DFT results

| formula | space group | method | bulk modulus B$_0$ [GPa] | experiment |
|---|---|---|---|---|
| Cu1 N2 Rb1 Sc1 | P$\bar{4}$m2 | MACE-MPA-0 (machine-learned potential) | 54 | - |
| MoN | P63/mmc | DFT (PBEsol) | 383 | MoN (P63mc): bulk modulus = 345 GPa (powder, synchrotron X-ray diffraction in a diamond anvil cell) |
| As2 In5 P2 Sb1 | R3m | SevenNet-0 (machine-learned potential) | 42 | - |
| B2 TiAu | Pm-3m | DFT (PBEsol) | 150 | - |
| Bi1 S4 Sb1 Tl2 | C2/m | PET-OMAD-S (machine-learned potential) | 44 | - |
| Ag3 Nb1 S4 | P$\bar{4}$3m | r2SCAN meta-GGA | 25 | - |
| arsenic nitride | Cmc2$_1$ | rev-vdW-DF2 | 40 | - |
| tellurium | Pm$\bar{3}$m | vdW-DF-cx | 54 | Te (P3121): bulk modulus = 23 GPa (298 K, isothermal) |